Relaxed structures from a DFT study of Rh on Ta's site in Ta3N5 (Cmcm)

They can include metastable forms and reference structures, such as a clean host or a free molecule. Learned potentials proposed many of the starting structures, and made any amorphous part.

A periodic cell (N50RhTa29, charge -2), relaxed in r2SCAN:
80
Lattice="0 -10.2616 0 0 0 10.2984 -9.6807 -5.1308 0" pbc="T T T"
Ta -3.859 -11.637 0.614
Ta -9.678 -6.457 0.631
Ta -5.808 -6.505 0.619
N -5.786 -12.244 0.743
Ta -7.749 -11.657 0.664
N -3.894 -7.116 0.735
Ta -1.92 -6.533 0.675
N -9.677 -12.177 0.782
N -7.745 -7.106 0.754
N -1.931 -1.963 0.761
N -9.676 -14.896 1.206
N -7.726 -9.78 1.229
N -3.887 -9.786 1.219
N -5.797 -4.653 1.219
N -1.956 -4.647 1.227
N -7.673 -12.677 2.573
Ta -3.891 -8.26 2.573
Rh 0.001 -8.27 2.572
Ta -7.759 -8.24 2.57
N -5.817 -7.534 2.572
N -2.02 -7.529 2.569
Ta -5.807 -3.125 2.571
Ta -1.943 -3.109 2.572
N -3.86 -2.409 2.571
N -0.001 -2.449 2.572
N -9.679 -14.9 3.935
N -7.705 -9.778 3.918
N -3.89 -9.786 3.927
N -5.794 -4.653 3.928
N -1.971 -4.645 3.92
N -5.787 -12.245 4.4
N -7.747 -7.104 4.386
N -3.897 -7.117 4.407
N -0.001 -7.04 4.361
N -1.932 -1.964 4.384
Ta -7.752 -11.658 4.48
Ta -3.864 -11.636 4.534
Ta -5.814 -6.503 4.529
Ta -1.926 -6.526 4.478
Ta 0 -1.326 4.524
Ta 0 -8.894 5.723
Ta -7.751 -8.909 5.755
Ta -3.871 -8.886 5.764
Ta -5.809 -3.757 5.766
Ta -1.929 -3.778 5.757
N -7.741 -13.415 5.897
N -9.678 -8.3 5.913
N -5.812 -8.303 5.922
N -1.934 -8.284 5.898
N -3.864 -3.169 5.918
N -7.76 -10.75 6.365
N -3.858 -10.743 6.376
N -5.82 -5.613 6.377
N -1.924 -5.618 6.363
N -0.001 -0.473 6.384
N -5.804 -12.957 7.721
N -9.676 -12.941 7.721
Ta -7.744 -12.269 7.721
Ta -3.849 -12.281 7.724
N -7.744 -7.827 7.724
N -3.868 -7.829 7.723
Ta -5.805 -7.153 7.725
Ta -9.669 -7.149 7.724
Ta -1.909 -7.139 7.725
N -1.929 -2.695 7.722
N -7.743 -10.751 9.078
N -3.856 -10.743 9.065
N -9.679 -5.607 9.066
N -5.816 -5.613 9.067
N -1.929 -5.619 9.075
N -7.74 -13.418 9.544
N -5.813 -8.304 9.526
N -1.934 -8.281 9.546
N -3.863 -3.17 9.529
N 0.001 -3.172 9.533
Ta -7.756 -8.906 9.687
Ta -3.875 -8.885 9.677
Ta 0 -8.894 9.709
Ta -5.812 -3.756 9.677
Ta -1.931 -3.783 9.685

A periodic cell (N50RhTa29), relaxed in r2SCAN with forces of up to 0.16 eV/Å left:
80
Lattice="0 -10.2616 0 0 0 10.2984 -9.6807 -5.1308 0" pbc="T T T"
Ta -7.754 -11.653 0.639
Ta -3.867 -11.645 0.626
Ta -9.668 -6.494 0.628
Ta -5.792 -6.518 0.618
Ta -1.902 -6.52 0.637
N -9.671 -12.235 0.771
N -5.813 -12.244 0.783
N -7.734 -7.08 0.775
N -3.851 -7.105 0.796
N -1.931 -1.955 0.773
N -9.644 -14.892 1.22
N -7.74 -9.779 1.219
N -3.875 -9.792 1.228
N -5.801 -4.664 1.227
N -1.933 -4.647 1.222
Rh -0.005 -8.362 2.547
N -7.788 -12.68 2.574
Ta -7.756 -8.265 2.579
Ta -3.88 -8.265 2.58
N -9.678 -7.59 2.574
N -5.796 -7.61 2.575
N -1.873 -7.547 2.573
Ta -5.82 -3.147 2.577
Ta -1.94 -3.127 2.582
N -3.882 -2.456 2.578
N -9.673 -14.907 3.934
N -7.729 -9.78 3.93
N -3.859 -9.792 3.928
N -5.791 -4.664 3.93
N -1.932 -4.647 3.928
N -9.676 -12.23 4.372
N -5.818 -12.242 4.366
N -7.734 -7.091 4.376
N -3.853 -7.108 4.359
N -1.937 -1.964 4.38
Ta -7.764 -11.65 4.516
Ta -3.875 -11.647 4.528
Ta -9.674 -6.491 4.523
Ta -5.797 -6.518 4.537
Ta -1.903 -6.516 4.514
Ta -9.673 -14.021 5.76
Ta -7.737 -8.902 5.765
Ta -3.857 -8.903 5.768
Ta -5.805 -3.768 5.768
Ta -1.928 -3.769 5.765
N -7.736 -13.419 5.912
N -9.669 -8.292 5.91
N -5.792 -8.293 5.91
N -1.926 -8.288 5.914
N -3.868 -3.163 5.91
N -7.753 -10.745 6.374
N -3.877 -10.749 6.375
N -9.67 -5.612 6.371
N -5.803 -5.619 6.375
N -1.923 -5.614 6.374
N -9.671 -12.953 7.731
N -5.798 -12.963 7.727
Ta -7.721 -12.267 7.724
Ta -3.851 -12.283 7.727
N -7.733 -7.827 7.727
N -3.859 -7.832 7.729
Ta -9.664 -7.152 7.72
Ta -5.788 -7.153 7.727
Ta -1.923 -7.131 7.724
N -1.924 -2.695 7.721
N -7.749 -10.743 9.069
N -3.864 -10.749 9.076
N -5.788 -5.621 9.075
N -1.907 -5.612 9.073
N -0.006 -0.481 9.081
N -7.732 -13.421 9.543
N -9.671 -8.284 9.549
N -5.796 -8.295 9.547
N -3.865 -3.164 9.544
Ta -9.674 -14.009 9.636
N -1.928 -8.291 9.551
Ta -7.744 -8.903 9.683
Ta -3.864 -8.901 9.684
Ta -5.802 -3.769 9.684
Ta -1.926 -3.771 9.693

A periodic cell (N50RhTa29, atomic moments summing to 1.7 μB), relaxed in r2SCAN with forces of up to 0.13 eV/Å left:
80
Lattice="0 -10.2616 0 0 0 10.2984 -9.6807 -5.1308 0" pbc="T T T"
Ta -7.723 -11.64 0.643
Ta -3.863 -11.636 0.616
Ta -9.677 -6.486 0.63
Ta -5.809 -6.504 0.615
Ta -1.946 -6.51 0.649
N -9.679 -12.222 0.835
N -5.8 -12.233 0.757
N -7.744 -7.095 0.763
N -3.879 -7.103 0.759
N -1.934 -1.962 0.764
N -9.672 -14.889 1.236
N -7.733 -9.775 1.224
N -3.883 -9.784 1.219
N -5.802 -4.653 1.218
N -1.954 -4.643 1.224
Rh -0.005 -8.259 2.55
N -7.719 -12.686 2.569
Ta -3.887 -8.271 2.572
Ta -7.753 -8.243 2.573
N -5.811 -7.569 2.572
N -1.964 -7.548 2.566
Ta -5.812 -3.142 2.574
Ta -1.947 -3.111 2.575
N -3.874 -2.433 2.573
N -0.002 -2.432 2.574
N -9.675 -14.897 3.918
N -7.727 -9.779 3.922
N -3.874 -9.784 3.928
N -5.8 -4.654 3.929
N -1.942 -4.646 3.923
N -0.002 -7.106 4.286
N -5.805 -12.234 4.385
N -7.744 -7.101 4.383
N -3.879 -7.104 4.382
N -1.937 -1.965 4.382
Ta -7.733 -11.645 4.499
Ta -3.866 -11.636 4.532
Ta -5.813 -6.504 4.534
Ta -1.947 -6.514 4.501
Ta 0 -1.348 4.514
Ta 0 -8.901 5.743
Ta -7.75 -8.899 5.76
Ta -3.867 -8.892 5.769
Ta -5.812 -3.76 5.771
Ta -1.928 -3.769 5.762
N -7.749 -13.411 5.896
N -9.677 -8.283 5.911
N -5.804 -8.298 5.915
N -1.926 -8.277 5.896
N -3.868 -3.167 5.913
N -7.783 -10.75 6.363
N -3.866 -10.744 6.374
N -5.819 -5.613 6.374
N -1.908 -5.618 6.364
N -0.002 -0.476 6.368
N -9.677 -12.974 7.729
N -5.812 -12.957 7.723
Ta -7.743 -12.268 7.719
Ta -3.854 -12.28 7.723
N -7.743 -7.824 7.724
N -3.859 -7.825 7.724
Ta -5.8 -7.15 7.724
Ta -9.668 -7.144 7.724
Ta -1.916 -7.137 7.723
N -1.929 -2.692 7.723
N -7.767 -10.746 9.074
N -3.858 -10.744 9.069
N -5.812 -5.613 9.069
N -1.902 -5.615 9.075
N -0.001 -0.469 9.084
N -9.678 -8.277 9.545
N -5.807 -8.297 9.533
N -3.868 -3.167 9.534
N -7.746 -13.41 9.555
N -1.93 -8.279 9.556
Ta -7.752 -8.899 9.682
Ta -3.872 -8.891 9.673
Ta -0.001 -8.881 9.684
Ta -5.811 -3.76 9.672
Ta -1.932 -3.769 9.683

A periodic cell (N50RhTa29, charge +2), relaxed in r2SCAN with forces of up to 0.32 eV/Å left:
80
Lattice="0 -10.2616 0 0 0 10.2984 -9.6807 -5.1308 0" pbc="T T T"
Ta -3.875 -11.644 0.632
N -0.001 -7.178 0.557
Ta -9.675 -6.767 0.55
Ta -5.795 -6.512 0.631
N -5.785 -12.268 0.724
Ta -7.73 -11.673 0.679
N -3.894 -7.143 0.72
Ta -1.943 -6.538 0.686
N -7.729 -7.117 0.79
N -1.946 -1.981 0.789
N -7.782 -9.801 1.225
N -3.884 -9.792 1.25
N -5.805 -4.659 1.248
N -1.901 -4.664 1.224
N -0.01 -9.857 1.37
N -0.013 -9.432 2.485
N -7.637 -12.503 2.592
Ta -7.725 -8.276 2.581
Ta -3.896 -8.253 2.59
N -5.796 -7.588 2.584
Rh -0.008 -7.475 2.623
N -2.054 -7.348 2.595
Ta -5.802 -3.115 2.591
Ta -1.969 -3.142 2.584
N -3.884 -2.456 2.583
N -0.001 -2.466 2.57
N -7.762 -9.809 3.947
N -3.879 -9.785 3.932
N -5.806 -4.652 3.936
N -1.916 -4.673 3.951
N -7.722 -7.096 4.356
N -1.953 -1.963 4.36
N -5.787 -12.263 4.454
Ta -7.72 -11.68 4.531
Ta -3.87 -11.634 4.542
N -3.895 -7.14 4.457
Ta -5.8 -6.502 4.547
Ta -1.957 -6.547 4.522
Ta -9.675 -6.793 4.625
N -0.002 -7.236 4.66
Ta -7.694 -8.95 5.785
Ta -3.897 -8.905 5.776
N -9.675 -8.28 5.843
Ta -5.787 -3.775 5.778
Ta -1.99 -3.817 5.788
N -5.832 -8.312 5.94
N -3.847 -3.185 5.935
N -7.701 -13.461 5.986
N -1.978 -8.327 5.987
Ta -0.004 -8.713 6.058
N -9.678 -5.553 6.163
N -7.676 -10.758 6.406
N -3.858 -10.761 6.378
N -5.806 -5.63 6.382
N -2.013 -5.625 6.408
N -5.731 -12.94 7.745
Ta -3.799 -12.253 7.74
N -7.808 -7.805 7.719
N -3.939 -7.825 7.745
Ta -5.854 -7.131 7.741
Ta -9.666 -7.008 7.739
N -1.862 -2.67 7.716
Ta -7.576 -12.258 7.761
N -0.002 -7.762 7.781
Ta -2.085 -7.122 7.76
N -7.65 -10.761 9.082
N -3.848 -10.76 9.093
N -5.815 -5.629 9.093
N -2.035 -5.629 9.084
N -9.671 -5.608 9.157
N -7.712 -13.471 9.518
N -9.679 -8.293 9.542
N -5.839 -8.315 9.533
N -1.966 -8.339 9.521
N -3.842 -3.185 9.534
Ta -0.005 -8.772 9.56
Ta -7.718 -8.946 9.678
Ta -3.905 -8.906 9.708
Ta -5.781 -3.778 9.709
Ta -1.972 -3.814 9.68

A periodic cell (N50RhTa29, charge +4), relaxed in r2SCAN with forces of up to 0.23 eV/Å left:
80
Lattice="0 -10.2616 0 0 0 10.2984 -9.6807 -5.1308 0" pbc="T T T"
Ta -9.657 -6.729 0.514
Ta -1.898 -6.426 0.468
Ta -3.915 -11.662 0.611
Ta -5.773 -6.472 0.613
Ta -7.757 -11.627 0.651
N -5.834 -12.234 0.76
N -0.031 -7.259 0.773
N -7.701 -7.01 0.8
N -1.97 -1.992 0.758
N -3.734 -7.08 0.959
N -7.818 -9.752 1.211
N -4.062 -9.811 1.179
N -5.804 -4.633 1.231
N -1.847 -4.649 1.222
N -1.063 -9.748 1.845
N -1.837 -9.041 2.321
Rh -9.451 -13.423 2.579
N -7.699 -12.537 2.577
Ta -7.812 -8.264 2.597
Ta -4.122 -8.326 2.557
N -5.884 -7.645 2.582
Ta -5.794 -3.12 2.593
Ta -1.949 -3.115 2.595
N -3.877 -2.44 2.587
N -0.014 -2.355 2.583
N -7.759 -9.752 3.944
N -3.912 -9.798 3.945
N -5.808 -4.633 3.931
N -1.883 -4.619 3.943
N -9.389 -14.898 3.981
N -3.753 -7.073 4.191
N -0.043 -7.123 4.246
N -5.808 -12.213 4.406
N -7.701 -7.074 4.399
N -1.913 -1.952 4.397
Ta -7.73 -11.612 4.524
Ta -3.868 -11.645 4.537
Ta -9.621 -6.474 4.533
Ta -5.77 -6.476 4.55
Ta -1.915 -6.431 4.659
Ta -9.633 -14.007 5.722
Ta -7.697 -8.852 5.772
Ta -3.843 -8.916 5.755
Ta -5.798 -3.725 5.767
Ta -1.907 -3.662 5.758
N -7.73 -13.368 5.915
N -5.76 -8.258 5.888
N -1.913 -8.262 5.921
N -9.639 -8.204 5.944
N -3.848 -3.135 5.917
N -7.768 -10.701 6.37
N -3.84 -10.727 6.385
N -5.754 -5.592 6.364
N -1.933 -5.564 6.385
N -0.026 -0.423 6.439
N -9.66 -12.897 7.709
N -5.781 -12.925 7.721
Ta -3.837 -12.252 7.712
Ta -7.655 -12.202 7.702
N -7.718 -7.776 7.749
N -3.882 -7.819 7.714
Ta -9.635 -7.069 7.685
Ta -5.777 -7.099 7.722
Ta -2.006 -7.143 7.69
N -1.886 -2.682 7.758
N -1.973 -5.573 9.037
N -7.671 -10.709 9.069
N -3.821 -10.743 9.06
N -5.745 -5.599 9.091
N -9.661 -5.495 9.298
Ta -9.667 -13.828 9.427
N -7.724 -13.381 9.535
N -1.96 -8.265 9.489
N -3.878 -3.15 9.533
N -9.646 -8.226 9.592
N -5.766 -8.249 9.574
Ta -7.659 -8.892 9.671
Ta -3.867 -8.928 9.669
Ta -5.82 -3.737 9.688
Ta -1.984 -3.692 9.682

A periodic cell (N50RhTa29, charge +4, atomic moments summing to 1.7 μB), relaxed in r2SCAN with forces of up to 0.36 eV/Å left:
80
Lattice="0 -10.2616 0 0 0 10.2984 -9.6807 -5.1308 0" pbc="T T T"
Ta -9.664 -6.696 0.521
Ta -1.902 -6.418 0.482
Ta -3.923 -11.656 0.614
Ta -7.772 -11.622 0.646
Ta -5.774 -6.48 0.612
N -5.847 -12.233 0.766
N -0.046 -7.252 0.786
N -7.708 -7.013 0.801
N -1.978 -1.996 0.75
N -3.737 -7.081 0.963
N -7.82 -9.754 1.219
N -4.053 -9.811 1.182
N -5.792 -4.642 1.228
N -1.854 -4.641 1.231
N -0.956 -9.839 1.685
N -1.72 -9.155 2.221
Rh -9.381 -13.533 2.519
N -7.69 -12.61 2.592
Ta -7.815 -8.264 2.601
Ta -4.108 -8.318 2.564
N -5.876 -7.669 2.577
Ta -5.774 -3.138 2.59
Ta -1.95 -3.109 2.597
N -3.872 -2.427 2.585
N -0.018 -2.342 2.585
N -3.887 -9.796 3.945
N -5.786 -4.643 3.935
N -9.371 -14.887 3.977
N -7.784 -9.748 3.952
N -1.894 -4.599 3.953
N -3.749 -7.078 4.191
N -0.055 -7.065 4.307
N -5.825 -12.217 4.395
N -7.699 -7.071 4.392
N -1.918 -1.939 4.405
Ta -7.767 -11.607 4.545
Ta -3.88 -11.639 4.536
Ta -9.625 -6.482 4.536
Ta -5.76 -6.486 4.553
Ta -1.899 -6.404 4.673
Ta -9.655 -13.976 5.724
Ta -3.847 -8.914 5.753
Ta -7.7 -8.846 5.774
Ta -5.8 -3.721 5.759
Ta -1.912 -3.652 5.77
N -7.74 -13.364 5.92
N -5.763 -8.255 5.89
N -1.925 -8.251 5.938
N -9.638 -8.188 5.939
N -3.855 -3.131 5.92
N -7.735 -10.696 6.383
N -3.865 -10.724 6.385
N -5.76 -5.591 6.363
N -1.93 -5.546 6.41
N -0.034 -0.408 6.42
N -9.663 -12.896 7.718
N -5.789 -12.93 7.724
Ta -7.657 -12.208 7.705
Ta -3.848 -12.248 7.715
N -3.886 -7.811 7.721
Ta -5.782 -7.097 7.722
Ta -2.011 -7.131 7.706
Ta -9.637 -7.047 7.688
N -7.726 -7.775 7.755
N -1.89 -2.663 7.756
N -7.711 -10.715 9.087
N -3.831 -10.742 9.059
N -5.753 -5.602 9.092
N -1.974 -5.562 9.055
N -9.656 -5.497 9.27
Ta -9.676 -13.823 9.437
N -7.73 -13.381 9.541
N -1.968 -8.265 9.494
N -3.886 -3.148 9.53
N -5.775 -8.253 9.575
N -9.651 -8.209 9.595
Ta -7.674 -8.883 9.678
Ta -3.87 -8.929 9.672
Ta -5.823 -3.74 9.687
Ta -1.982 -3.673 9.686

A periodic cell (N50RhTa29, charge -4), relaxed in r2SCAN with forces of up to 0.41 eV/Å left:
80
Lattice="0 -10.2616 0 0 0 10.2984 -9.6807 -5.1308 0" pbc="T T T"
N -9.679 -12.141 0.486
Ta -3.868 -11.627 0.611
Ta -9.678 -6.48 0.611
Ta -5.805 -6.497 0.614
N -5.782 -12.258 0.723
Ta -7.771 -11.637 0.675
N -3.897 -7.124 0.716
Ta -1.902 -6.507 0.685
N -7.736 -7.1 0.761
N -1.944 -1.964 0.766
N -0.002 -9.82 1.146
N -7.702 -9.767 1.227
N -3.889 -9.776 1.235
N -5.802 -4.644 1.234
N -1.993 -4.632 1.226
Ta -5.826 -13.327 2.572
N -7.673 -12.555 2.573
Ta -7.753 -8.229 2.574
Ta -3.869 -8.204 2.573
N -5.804 -7.542 2.574
N -2.014 -7.425 2.575
Rh -0.005 -7.188 2.572
Ta -1.943 -3.094 2.573
N -0.002 -2.494 2.577
N -3.879 -2.408 2.573
N -7.702 -9.768 3.923
N -3.891 -9.776 3.915
N -5.806 -4.645 3.916
N -1.989 -4.634 3.926
N -0.004 -9.822 4
N -5.782 -12.258 4.423
N -7.738 -7.101 4.386
N -3.9 -7.125 4.429
N -1.945 -1.964 4.382
Ta -7.774 -11.64 4.473
Ta -3.87 -11.626 4.54
Ta -5.807 -6.496 4.537
Ta -1.905 -6.508 4.465
Ta 0 -1.347 4.545
N -0.001 -7.018 4.656
Ta -0.005 -8.952 5.689
Ta -7.745 -8.925 5.771
Ta -3.873 -8.883 5.764
Ta -5.818 -3.756 5.759
Ta -1.947 -3.801 5.773
N -7.732 -13.458 5.925
N -5.815 -8.291 5.921
N -1.951 -8.327 5.927
N -3.867 -3.161 5.921
N 0 -3.225 5.91
N -7.681 -10.749 6.382
N -3.875 -10.748 6.377
N -5.798 -5.617 6.376
N -1.998 -5.619 6.384
N 0.001 -0.531 6.427
N -5.794 -12.978 7.724
N -9.677 -12.882 7.72
Ta -7.752 -12.289 7.724
Ta -3.861 -12.296 7.725
N -3.887 -7.855 7.725
N -7.737 -7.85 7.726
Ta -9.672 -7.186 7.725
Ta -5.797 -7.165 7.726
Ta -1.897 -7.161 7.724
N -1.942 -2.715 7.725
N -9.676 -5.662 9.032
N -7.674 -10.748 9.062
N -3.875 -10.748 9.069
N -5.8 -5.617 9.07
N -1.998 -5.619 9.062
N -7.732 -13.457 9.523
N -5.816 -8.291 9.531
N -1.951 -8.325 9.523
N -3.867 -3.161 9.529
N -0.002 -3.228 9.542
Ta -7.748 -8.924 9.674
Ta -3.876 -8.883 9.68
Ta -5.82 -3.754 9.684
Ta -1.948 -3.8 9.674
Ta -0.008 -8.944 9.755

A periodic cell (N50RhTa29, charge -3, atomic moments summing to 0.9 μB), relaxed in r2SCAN with forces of up to 0.15 eV/Å left:
80
Lattice="0 -10.2616 0 0 0 10.2984 -9.6807 -5.1308 0" pbc="T T T"
Ta -3.856 -11.612 0.609
Ta -9.679 -6.463 0.613
Ta -5.817 -6.481 0.616
N -5.773 -12.232 0.718
Ta -7.758 -11.658 0.678
N -3.912 -7.107 0.706
N 0 -7.045 0.733
Ta -1.913 -6.533 0.685
N -7.747 -7.099 0.753
N -1.933 -1.957 0.761
N -9.673 -14.917 1.206
N -7.736 -9.771 1.227
N -3.883 -9.766 1.224
N -5.811 -4.632 1.223
N -1.955 -4.638 1.227
Rh -9.679 -13.48 2.579
N -7.606 -12.551 2.575
Ta -7.768 -8.231 2.572
Ta -3.91 -8.21 2.575
N -5.829 -7.507 2.572
N -2.096 -7.407 2.573
Ta -5.79 -3.076 2.574
Ta -1.939 -3.103 2.573
N -0.002 -2.466 2.573
N -3.854 -2.389 2.573
N -9.677 -14.927 3.939
N -7.718 -9.768 3.919
N -3.877 -9.766 3.926
N -5.805 -4.633 3.928
N -1.962 -4.637 3.923
N -5.773 -12.231 4.429
N -7.749 -7.099 4.392
N -3.914 -7.108 4.439
N -0.003 -7.038 4.42
N -1.934 -1.96 4.388
Ta -7.758 -11.655 4.469
Ta -3.858 -11.613 4.542
Ta -5.822 -6.481 4.537
Ta -1.919 -6.527 4.468
Ta -0.001 -1.334 4.55
Ta -0.002 -8.878 5.707
Ta -7.752 -8.913 5.758
Ta -3.879 -8.869 5.763
Ta -1.933 -3.785 5.761
Ta -5.807 -3.74 5.763
N -7.739 -13.41 5.896
N -5.821 -8.296 5.931
N -1.939 -8.28 5.899
N -3.859 -3.163 5.925
N 0 -3.182 5.921
N -7.739 -10.743 6.375
N -3.862 -10.732 6.381
N -5.822 -5.6 6.38
N -1.956 -5.612 6.376
N -0.003 -0.47 6.393
N -5.806 -12.951 7.723
N -9.678 -12.924 7.722
Ta -7.747 -12.262 7.724
Ta -3.847 -12.275 7.725
N -7.748 -7.815 7.724
N -3.872 -7.825 7.725
Ta -9.672 -7.142 7.725
Ta -5.812 -7.146 7.726
Ta -1.911 -7.134 7.726
N -1.932 -2.682 7.723
N -7.727 -10.743 9.071
N -3.857 -10.732 9.064
N -5.814 -5.601 9.065
N -1.949 -5.611 9.069
N -0.001 -0.473 9.061
N -7.74 -13.411 9.548
N -5.822 -8.297 9.521
N -1.939 -8.278 9.55
N -3.86 -3.165 9.524
N -0.002 -3.18 9.529
Ta -7.758 -8.91 9.686
Ta -3.882 -8.868 9.682
Ta -0.002 -8.881 9.727
Ta -1.934 -3.787 9.687
Ta -5.81 -3.741 9.682

A periodic cell (N50RhTa29, charge -1, atomic moments summing to 0.9 μB), relaxed in r2SCAN with forces of up to 0.14 eV/Å left:
80
Lattice="0 -10.2616 0 0 0 10.2984 -9.6807 -5.1308 0" pbc="T T T"
Ta -7.753 -11.651 0.648
Ta -3.867 -11.638 0.618
Ta -9.677 -6.47 0.629
Ta -5.804 -6.507 0.619
Ta -1.916 -6.523 0.653
N -9.678 -12.205 0.782
N -5.802 -12.239 0.759
N -7.744 -7.094 0.761
N -3.878 -7.109 0.757
N -1.934 -1.958 0.764
N -9.671 -14.89 1.208
N -7.734 -9.777 1.224
N -3.883 -9.785 1.222
N -5.802 -4.654 1.221
N -1.95 -4.645 1.223
N -7.729 -12.685 2.572
Ta -3.881 -8.262 2.573
Rh -0.008 -8.31 2.566
Ta -7.757 -8.246 2.571
N -5.808 -7.564 2.572
N -1.955 -7.548 2.571
Ta -5.82 -3.13 2.573
Ta -1.945 -3.114 2.573
N -3.874 -2.429 2.572
N -0.001 -2.447 2.571
N -9.676 -14.895 3.938
N -7.717 -9.776 3.921
N -3.877 -9.785 3.925
N -5.799 -4.654 3.926
N -1.956 -4.644 3.921
N -5.804 -12.24 4.385
N -7.745 -7.096 4.381
N -3.879 -7.11 4.386
N 0 -7.07 4.361
N -1.936 -1.961 4.379
Ta -7.758 -11.649 4.498
Ta -3.871 -11.638 4.529
Ta -5.808 -6.506 4.529
Ta -1.919 -6.519 4.496
Ta 0 -1.34 4.52
Ta -7.747 -8.901 5.755
Ta -3.869 -8.889 5.765
Ta 0.001 -8.888 5.751
Ta -5.81 -3.759 5.766
Ta -1.931 -3.772 5.758
N -7.741 -13.414 5.905
N -9.678 -8.289 5.908
N -5.806 -8.296 5.915
N -1.933 -8.282 5.905
N -3.868 -3.164 5.912
N -7.764 -10.744 6.366
N -3.868 -10.744 6.373
N -5.814 -5.614 6.373
N -1.922 -5.614 6.366
N -0.001 -0.474 6.375
N -5.804 -12.957 7.722
N -9.676 -12.943 7.724
Ta -7.737 -12.264 7.723
Ta -3.852 -12.277 7.723
N -7.743 -7.823 7.723
N -3.867 -7.827 7.723
Ta -9.669 -7.148 7.722
Ta -5.802 -7.149 7.724
Ta -1.918 -7.133 7.724
N -1.931 -2.692 7.721
N -7.753 -10.744 9.074
N -3.861 -10.743 9.07
N -5.808 -5.613 9.07
N -1.922 -5.613 9.074
N -0.001 -0.476 9.07
N -7.741 -13.416 9.54
N -9.68 -8.288 9.54
N -5.808 -8.297 9.533
N -1.934 -8.283 9.544
N -3.868 -3.165 9.534
Ta -7.753 -8.899 9.686
Ta -3.873 -8.888 9.678
Ta -0.001 -8.887 9.678
Ta -5.811 -3.759 9.677
Ta -1.933 -3.773 9.687

A periodic cell (N50RhTa29, charge +1, atomic moments summing to 0.7 μB), relaxed in r2SCAN with forces of up to 1.30 eV/Å left:
80
Lattice="0 -10.2616 0 0 0 10.2984 -9.6807 -5.1308 0" pbc="T T T"
Ta -3.869 -11.643 0.626
N 0.001 -7.174 0.582
Ta -9.677 -6.631 0.584
Ta -5.803 -6.512 0.63
N -5.781 -12.266 0.728
Ta -7.731 -11.676 0.677
N -3.898 -7.139 0.72
Ta -1.941 -6.544 0.683
N -7.737 -7.134 0.78
N -1.941 -1.993 0.784
N -7.789 -9.805 1.234
N -3.889 -9.793 1.247
N -5.797 -4.661 1.244
N -1.891 -4.668 1.229
N -0.006 -9.836 1.305
N -0.013 -9.4 2.509
N -7.638 -12.52 2.594
Ta -7.729 -8.268 2.567
Ta -3.891 -8.252 2.589
N -5.801 -7.587 2.579
N -2.052 -7.363 2.593
Rh -0.007 -7.392 2.617
Ta -5.805 -3.113 2.588
Ta -1.961 -3.134 2.57
N -3.878 -2.452 2.581
N 0 -2.445 2.577
N -7.772 -9.811 3.943
N -3.885 -9.789 3.931
N -5.803 -4.657 3.934
N -1.909 -4.675 3.945
N -5.786 -12.268 4.448
N -7.723 -7.104 4.362
N -1.95 -1.969 4.364
Ta -7.728 -11.683 4.519
Ta -3.871 -11.641 4.541
N -3.895 -7.145 4.451
Ta -5.799 -6.507 4.549
Ta -1.947 -6.549 4.512
Ta -9.673 -6.781 4.627
N -0.001 -7.233 4.663
Ta -7.693 -8.955 5.784
Ta -3.89 -8.908 5.776
N -9.676 -8.279 5.849
Ta -5.794 -3.78 5.776
Ta -1.993 -3.824 5.786
N -5.826 -8.315 5.936
N -3.854 -3.188 5.931
N -7.704 -13.468 5.989
N -1.974 -8.334 5.99
Ta -0.004 -8.723 6.058
N -9.678 -5.556 6.16
N -7.677 -10.761 6.404
N -3.858 -10.764 6.376
N -5.804 -5.634 6.381
N -2.006 -5.629 6.405
N -5.744 -12.943 7.743
Ta -3.811 -12.265 7.74
N -7.793 -7.819 7.712
N -3.93 -7.826 7.743
Ta -5.846 -7.142 7.744
N -1.881 -2.682 7.708
Ta -7.602 -12.26 7.769
N 0 -7.794 7.793
Ta -9.669 -7.06 7.757
Ta -2.06 -7.129 7.769
N -7.673 -10.758 9.088
N -3.844 -10.76 9.088
N -9.673 -5.613 9.107
N -5.824 -5.63 9.089
N -2.014 -5.624 9.086
N -7.714 -13.467 9.515
N -5.837 -8.318 9.531
N -1.966 -8.332 9.515
N -3.843 -3.185 9.534
N 0.001 -3.142 9.541
Ta -7.736 -8.932 9.69
Ta -3.898 -8.905 9.706
Ta -0.004 -8.826 9.66
Ta -5.788 -3.777 9.704
Ta -1.954 -3.804 9.689
